DFT results

tetragonal ScCoPt₂ [#139]
functional: r2SCAN
maximum local magnetic moment: 2.04 μB
saturation magnetic polarisation Js: 0.38 T
absolute DOS spin polarization at EF: 35 %
energy of the lowest non-ferromagnetic order relative to the ferromagnetic state: 80 meV per magnetic atom

Gd2RuO5 [C2/c]
functional: r2SCAN
maximum local magnetic moment: 6.83 μB
saturation magnetic polarisation Js: 0.00 T
energy of the lowest non-ferromagnetic order relative to the ferromagnetic state: -5 meV per magnetic atom

hexagonal CuFeRh₂O₅ [#194]
functional: r2SCAN+U
maximum local magnetic moment: 3.69 μB
saturation magnetic polarisation Js: 0.00 T
energy of the lowest non-ferromagnetic order relative to the ferromagnetic state: -295 meV per magnetic atom

orthorhombic Y₂Ga₃ [#71]
functional: r2SCAN
maximum local magnetic moment: 0.11 μB
saturation magnetic polarisation Js: 0.06 T
absolute DOS spin polarization at EF: 3 %
energy of the lowest non-ferromagnetic order relative to the ferromagnetic state: 8 meV per magnetic atom

rhombohedral NaFeSe₂ [#146]
functional: r2SCAN+rVV10
maximum local magnetic moment: 3.51 μB
saturation magnetic polarisation Js: 0.00 T
energy of the lowest non-ferromagnetic order relative to the ferromagnetic state: -372 meV per magnetic atom

orthorhombic Mn₃N [#38]
functional: r2SCAN
maximum local magnetic moment: 3.86 μB
saturation magnetic polarisation Js: 0.00 T
absolute DOS spin polarization at EF: 0.00 %

Mn2FeGe [I-4m2]
functional: r2SCAN
maximum local magnetic moment: 3.53 μB
saturation magnetic polarisation Js: 0.35 T
absolute DOS spin polarization at EF: 18 %
energy of the lowest non-ferromagnetic order relative to the ferromagnetic state: -80.9 meV per magnetic atom

ScZr8Co9Ni3Sn9 [P31m]
functional: PBEsol
remark: the magnetic order is undecided
maximum local magnetic moment: 0.47 μB
saturation magnetic polarisation Js: 0.05 T
absolute DOS spin polarization at EF: 100 %
energy of the lowest non-ferromagnetic order relative to the ferromagnetic state: 2 meV per magnetic atom

ZrTiMn2Ge2 [Pmc21]
functional: r2SCAN
maximum local magnetic moment: 3.37 μB
saturation magnetic polarisation Js: 0.01 T
absolute DOS spin polarization at EF: 20 %
energy of the lowest non-ferromagnetic order relative to the ferromagnetic state: -29 meV per magnetic atom

cubic Cr₃FeNiSiC [#216]
functional: r2SCAN
remark: the magnetic order is undecided
maximum local magnetic moment: 2.14 μB
saturation magnetic polarisation Js: 0.23 T
absolute DOS spin polarization at EF: 34 %

tetragonal spinel MnV₂O₄ [#141]
functional: r2SCAN
maximum local magnetic moment: 3.91 μB
saturation magnetic polarisation Js: 0.15 T
energy of the lowest non-ferromagnetic order relative to the ferromagnetic state: -48 meV per magnetic atom
experimental value: MnV2O4 (Fd-3m): ordered moment = 4.2 μB (for Mn, roughly, at 5 K, by neutron diffraction, on a powder); MnV2O4 (spinel, Fd-3m): saturation moment per atom = 0.293 μB

triclinic Ca₂Fe₂TaN₅ [#1]
functional: r2SCAN
maximum local magnetic moment: 3.24 μB
saturation magnetic polarisation Js: 0.00 T
energy of the lowest non-ferromagnetic order relative to the ferromagnetic state: -343 meV per magnetic atom

Ni3Fe3O8 [Imma]
functional: r2SCAN+U
maximum local magnetic moment: 3.88 μB
saturation magnetic polarisation Js: 0.00 T
absolute DOS spin polarization at EF: 100 %
energy of the lowest non-ferromagnetic order relative to the ferromagnetic state: -148 meV per magnetic atom

orthorhombic Sc₄B [#63]
functional: r2SCAN
maximum local magnetic moment: 0.65 μB
saturation magnetic polarisation Js: 0.04 T
absolute DOS spin polarization at EF: 35 %
energy of the lowest non-ferromagnetic order relative to the ferromagnetic state: -14 meV per magnetic atom

MnIr2Ga4 [R-3m]
functional: r2SCAN
maximum local magnetic moment: 3.63 μB
saturation magnetic polarisation Js: 0.38 T
absolute DOS spin polarization at EF: 28 %
energy of the lowest non-ferromagnetic order relative to the ferromagnetic state: 6 meV per magnetic atom

monoclinic VGaSi₂ [#5]
functional: r2SCAN
remark: the magnetic order is undecided
maximum local magnetic moment: 0.71 μB
saturation magnetic polarisation Js: 0.05 T
absolute DOS spin polarization at EF: 13 %

cubic TiFe₂ [#227]
functional: PBEsol
maximum local magnetic moment: 1.43 μB
saturation magnetic polarisation Js: 0.72 T
absolute DOS spin polarization at EF: 14 %
energy of the lowest non-ferromagnetic order relative to the ferromagnetic state: 6 meV per magnetic atom
experimental value: TiFe2 (P63/mmc): ordered moment = 1.4 μB (for Fe, the largest, on the 6h site, at 4 K)

Cu3V4O12 [Im-3]
functional: r2SCAN
maximum local magnetic moment: 0.47 μB
saturation magnetic polarisation Js: 0.06 T
absolute DOS spin polarization at EF: 100 %

tetragonal Fe₃Ga₂ [#139]
functional: r2SCAN
maximum local magnetic moment: 2.73 μB
saturation magnetic polarisation Js: 1.38 T
absolute DOS spin polarization at EF: 45 %
energy of the lowest non-ferromagnetic order relative to the ferromagnetic state: 18 meV per magnetic atom

tetragonal NbIn₅Al [#123]
functional: r2SCAN
maximum local magnetic moment: 0.78 μB
saturation magnetic polarisation Js: 0.00 T
absolute DOS spin polarization at EF: 0.00 %
energy of the lowest non-ferromagnetic order relative to the ferromagnetic state: -11 meV per magnetic atom

monoclinic RuSiO₆ [#8]
functional: r2SCAN+rVV10
remark: the magnetic order is undecided
maximum local magnetic moment: 1.08 μB
saturation magnetic polarisation Js: 0.06 T

triclinic Fe₃MoO₆ [#2]
functional: r2SCAN+U
maximum local magnetic moment: 3.90 μB
saturation magnetic polarisation Js: 0.00 T
energy of the lowest non-ferromagnetic order relative to the ferromagnetic state: -254 meV per magnetic atom

rhombohedral Cr₆CN₃ [#146]
functional: r2SCAN
maximum local magnetic moment: 1.83 μB
saturation magnetic polarisation Js: 0.00 T
absolute DOS spin polarization at EF: 0.00 %
energy of the lowest non-ferromagnetic order relative to the ferromagnetic state: -147 meV per magnetic atom

trigonal Fe₃Ga₅O₁₂ [#164]
functional: HSE06
maximum local magnetic moment: 4.11 μB
saturation magnetic polarisation Js: 0.00 T
energy of the lowest non-ferromagnetic order relative to the ferromagnetic state: -188 meV per magnetic atom

triclinic Gd₂Ge₂O₇ [#1]
functional: r2SCAN
remark: the magnetic order is undecided
maximum local magnetic moment: 6.88 μB
saturation magnetic polarisation Js: 0.00 T
energy of the lowest non-ferromagnetic order relative to the ferromagnetic state: -1 meV per magnetic atom

Rb2Ba5MgFe4W2O19 [P63mc]
functional: r2SCANh
remark: the magnetic order is undecided
maximum local magnetic moment: 3.87 μB
saturation magnetic polarisation Js: 0.00 T
energy of the lowest non-ferromagnetic order relative to the ferromagnetic state: -354 meV per magnetic atom

BaHfAl [Pmmn]
functional: r2SCAN
remark: the magnetic order is undecided
maximum local magnetic moment: 0.10 μB
saturation magnetic polarisation Js: 0.01 T
absolute DOS spin polarization at EF: 0.00 %

Ni2Cu3Au4 [I4/mmm]
functional: r2SCAN
remark: the magnetic order is undecided
maximum local magnetic moment: 0.74 μB
saturation magnetic polarisation Js: 0.12 T
absolute DOS spin polarization at EF: 42 %
energy of the lowest non-ferromagnetic order relative to the ferromagnetic state: 3 meV per magnetic atom

rhombohedral Al₃NbO₆ [#148]
functional: r2SCAN
remark: the magnetic order is undecided
maximum local magnetic moment: 0.47 μB
saturation magnetic polarisation Js: 0.00 T

triclinic CrRuO₅ [#2]
functional: r2SCAN+rVV10
maximum local magnetic moment: 1.50 μB
saturation magnetic polarisation Js: 0.03 T
absolute DOS spin polarization at EF: 26 %

hexagonal Zr₃Ti₂Mn₃ [#183]
functional: r2SCAN
remark: the magnetic order is undecided
maximum local magnetic moment: 3.15 μB
saturation magnetic polarisation Js: 0.07 T
absolute DOS spin polarization at EF: 6 %
energy of the lowest non-ferromagnetic order relative to the ferromagnetic state: -139 meV per magnetic atom

tau-MnAl [P4/mmm]
functional: r2SCAN
maximum local magnetic moment: 3.19 μB
saturation magnetic polarisation Js: 0.00 T
absolute DOS spin polarization at EF: 0.00 %
energy of the lowest non-ferromagnetic order relative to the ferromagnetic state: -52 meV per magnetic atom
experimental value: MnAl (phase not stated): saturation magnetisation = 0.704 T; MnAl (τ, P4/mmm): ordered moment = 1.94 μB (for Mn)